IrCo2Ni2 (P4/m), 1 + 1 superlattice; PBEsol+SOC; DOS within ~0.4 eV of E_F: 1.431 states/eV per atom; maximum local spin moment: 1.498 Bohr magnetons; maximum magnitude of the site-projected orbital moment: 0.109 Bohr magnetons
Cs2NiRhS4 (P2/c, #13), 2 + 2 superlattice; HISS; average volume per atom: 22.1 Å³/atom
fluorite-type copper dialuminide; r2SCAN; average volume per atom: 15.7 Å³/atom [measured: CuAl2 (I4/mcm): volume = 14.96 Å³/atom (diffraction)]
Li2Lu2Pd2SiGe (P3m1, #156), 3 + 3 superlattice; HSE06; mass per unit volume: 8.659 g cm⁻³; mean nearest-neighbour (NN) spacing: 2.744 Å; cell parameter a: 4.514 Å; c-axis lattice parameter: 22.08 Å; mean interatomic distance between germanium and its 8 nearest neighbouring atoms: 2.771 Å; mean interatomic distance between silicon and its 8 nearest neighbouring atoms: 2.755 Å